First-principles data

| formula | symmetry | system | theory | remark | total magnetic moment per atom [Bohr magnetons per atom] | measured |
|---|---|---|---|---|---|---|
| Sc3Hf3MnTeSe | P-6 | spins alternating (10-10) planes | r2SCAN | - | 0.00 | - |
| FeB-type manganese monoboride | - | - | PBEsol+SOC | - | 0.92 | saturation moment per atom 0.93 μB (VSM) |
| Mn2Ni4PtPd | Pmmm | +2.25% equibiaxial strain in (001) | HSE06 | - | 1.51 | - |
| Ca2Fe2Cu | Immm | - | HSE06 | not the ground state; doubtful: it relaxed to a cell whose proportions differ from the given one's by over 8% | 1.18 | - |
| HfFe4Al8 | I4/mmm | at 5 GPa | r2SCAN+rVV10 | - | 0.45 | - |
| IrF4 | Fdd2 | -0.5% biaxial strain in the (100) plane | r2SCAN | - | 0.20 | - |
| C10H24Cu2N4O8 | P-1 | at a pressure of 1 GPa | SCAN+rVV10 | not the ground state | 0.04 | - |
| D03-ordered triiron aluminide | - | uniaxially strained by -0.75% along [110] | PBEsol+SOC | - | 1.44 | unstrained Fe3Al (Fm-3m): saturation moment per atom 1.3 μB |
| MnCo5Ga4 | P4/mmm | - | WC | - | 0.47 | - |
| Ni6FeIr | P-3m1 | - | BEEF-vdW | - | 0.92 | - |
| CoRhCl6 | R-3 | at a pressure of 12 GPa | LDA | - | 0.00 | - |
| Ni2Cu3 | Immm | under biaxial strain of +2% in the (100) plane, other dimensions fixed | HSE06 | - | 0.35 | - |
| FePt2Ni | Pmmm | - | WC | - | 1.01 | - |
| Ti2Ta2AgCu5 | P4mm | - | r2SCAN+rVV10 | - | 0.09 | - |
| CrMn2I6 | C2/m | +0.5% biaxial strain in the (001) plane | HSE06 | - | 1.56 | - |
| antiperovskite Co3CuN | - | - | r2SCAN+SOC | - | 0.99 | - |
| Al2CoCu2 | I4/mmm | - | vdW-DF | - | 0.07 | - |
| Mo3InO9 | P6mm | +3.6% uniaxial strain along [0001] | HSE06 | - | 0.08 | - |
| FeI3 | R-3 | - | HISS | - | 1.25 | - |
| Ru3Co4Ni | Pm | - | PBEsol | - | 0.62 | - |
| Ti2CrIr2NiGa2 | P-4m2 | - | PBEsol+SOC | - | 0.13 | - |
| YCrFeCoC | Pmmm | -4.5% equibiaxial strain in (001) | PBEsol | - | 0.28 | - |
| manganese selenide (MnSe) | P-3m1 | +2% equibiaxial strain in (0001) | r2SCAN+rVV10 | - | 0.00 | - |
| MnRh2Se4 | C2/m | lattice fixed to that of CoRh2Se4 | r2SCAN | - | 0.71 | - |
| Cr2AgSe4 | Fd-3m | up-up-down-down magnetic structure | r2SCAN | - | 0.00 | - |
| Ir2RhCo4Ni | P4/mmm | - | rVV10 | - | 0.90 | - |
| WCo4Au4 | Cm | lattice fixed to that of WCo4Rh4 | HSE06 | - | 0.81 | - |
| CoSeS | Pmn21 | spins ferromagnetic | optB86b-vdW | - | 0.08 | - |
| Cs2MoI6 | P-3m1 | - | PBEsol+U | - | 0.22 | - |
| Mn6NiBi2 | P-62m | - | PBEsol+SOC | not the ground state | 2.27 | - |
| FeCoPd6 | P4/mmm | at a pressure of 7.5 GPa | PBEsol | - | 0.89 | - |
| FePd3Ni2 | Cmmm | - | LDA | - | 0.90 | - |